Q: What does PBEsol give for Sc$_{2}$MnCdC (space group P4/mmm) (on the lattice of Sc2MnAuC)?
A: The average nearest-neighbor distance ⟨d$_{NN}$⟩ is 2.226 angstrom and the mean Cd-site bond distance (CN = 12) is 3.011 angstrom.

Q: What does HSE06 give for In$_{3}$VO$_{7}$ (space group R3m) (+2% biaxial strain in the (0001) plane, other dimensions held)?
A: The average nearest-neighbor distance ⟨d$_{NN}$⟩ is 1.908 angstrom, the shortest In–neighbor distance in the first coordination shell is 2.078 angstrom and the maximum first-shell bond length around indium is 2.309 angstrom.

Task: estimate the HSE06 result for GaBPAs (space group R3m).
Answer: lattice parameter along the a axis 3.610 angstrom, c 17.93 angstrom, volumetric mass density 4.589 g/cc, average nearest-neighbor distance ⟨d$_{NN}$⟩ 2.094 angstrom, shortest P–neighbor distance in the first coordination shell 1.955 angstrom and maximum first-shell bond length around phosphorus 1.955 angstrom

Task: estimate the PBEsol result for MgScAl6 (space group P4/mmm) (+1% biaxial strain in the (001) plane).
Answer: calculated E$_{g}$ 0.0 eV

Q: What does PBEsol+D3(BJ) give for C$_{13}$H$_{12}$Cl$_{2}$N$_{2}$OZn (space group P$\bar{1}$) (at 2 GPa)?
A: The electron effective mass m* is 4.91 m_0.

Q: What does SevenNet-l3i5 (machine-learned potential) give for LiBi$_{2}$NbSe$_{6}$ (space group C2/m) (remark: without LO-TO splitting)?
A: The top zone-centre optical mode is 338 cm-1.

Q: What does PBEsol give for Rh$_{4}$NiCu$_{5}$ (space group P3m1) (-1% biaxial strain in the (0001) plane)?
A: The V/N is 12 Å3/atom.

Task: estimate the PET-OMat-S+D3(BJ) (machine-learned potential) result for C$_{6}$H$_{2}$Cl$_{2}$O$_{4}$ (space group P2$_{1}$/c) (at 6 GPa) (remark: without LO-TO splitting).
Answer: top zone-centre optical mode 2636 cm-1

Task: estimate the r2SCAN result for trigonal Rb₂RuF₆ (space group #164).
Answer: net magnetization 0.2 μ_B/atom

Task: estimate the LDA result for Ag$_{7}$Cu (space group C2/m).
Answer: average DOS within approximately ±0.2 eV of the Fermi level 0.256 states/eV per atom

Task: estimate the PBEsol result for Sc4RhNi2Zn (space group R-3m) (remark: without LO-TO splitting).
Answer: top zone-centre optical mode 261 cm-1

Task: estimate the PBEsol result for LiGaCl$_{3}$Br (space group P1).
Answer: compression modulus 5 GPa

Task: estimate the HSEsol result for Nb (space group Fd-3m).
Answer: average DOS within approximately ±0.2 eV of the Fermi level 0.596 states/eV per atom

Task: estimate the PBEsol result for CsRbNbCl$_{4}$Br$_{2}$ (space group I$\bar{4}$m2) (+3% uniaxial strain along [001], other dimensions held).
Answer: average DOS within approximately ±0.2 eV of the Fermi level 1.154 states/eV per atom, total energy per atom referenced to zero strain 1.211 meV/atom and axial stress under uniaxial loading (tensile positive) 0.508 GPa

Task: estimate the r2SCAN result for L12 Fe$_{3}$Al (space group Pm$\bar{3}$m).
Answer: c$_{12}$ 170.2 GPa, c$_{44}$ 137.9 GPa, largest local magnetic moment (spin contribution) 2.535 μB and Poisson's ratio (Voigt–Reuss–Hill average) 0.383
In the lab, Fe3Al (Fm-3m) shows an ordered moment of 2.18 μB (for Fe).

Q: What does PET-OMat-S (machine-learned potential) give for NaGaBi (space group C2/m)?
A: The V/N is 30 Å3/atom.